Compound  Symmetry  System  Functional  Result  expt.
VWC$_2$  P3m1  lattice fixed to that of TaWC$_2$  GGA-PBEsol  density of states at the Fermi level 0.718 states/eV per atom; average v$_F$ 3.022 10⁵ m/s  -
Ga$_8$Te$_3$Se$_3$S$_2$  Cm  uniaxial strain ε = +3% along [010]  HSE06@PBE  calculated energy band gap 1.01 eV  -
TaS$_2$ (tantalum disulphide)  R$\bar{3}$m  -  vdW-DF2  average volume per atom 21.8 Å³/atom  TaS2 (Fmm2): volume 35.06 Å³/atom (diffraction)
SnGeTi₂O₈  Pmmm, #47  -0.8% uniaxial strain along [001]  GGA-PBEsol  direction-averaged hole mass m$_h$ (harmonic mean) 1.623 m₀; strain energy 0.896 meV per atom; longitudinal stress in uniaxial tension (+) or compression (−) -3.310 GPa  -
Cd$_2$ZnS$_2$Se  Imm2  uniaxial strain ε = -1.2% along [010]  PET-MAD-S 1.6+D3(BJ) (machine-learned potential)  strain energy 0.574 meV per atom; longitudinal stress in uniaxial tension (+) or compression (−) -0.662 GPa  -
orthorhombic tridymite (silicon(IV) oxide)  C222$_1$  -2% isotropic strain within the (001) plane  Tersoff (force field)  strain energy 5.506 meV per atom; direction-averaged in-plane stress σ$_{ip}$ (positive for tension) -2.792 GPa  -
CsLiSO$_4$ (lithium caesium sulphate)  P6$_3$  -  PBEsol+D3  average volume per atom 16.1 Å³/atom  CsLiSO4 (Pnma): volume 16.19 Å³/atom (diffraction)
Cs$_2$Cu$_2$TiSe$_4$  P4$_2$/mcm  -1% isotropic strain within the (001) plane  PET-MAD-S 1.6 (machine-learned potential)  strain energy 0.968 meV per atom; direction-averaged in-plane stress σ$_{ip}$ (positive for tension) -0.567 GPa  -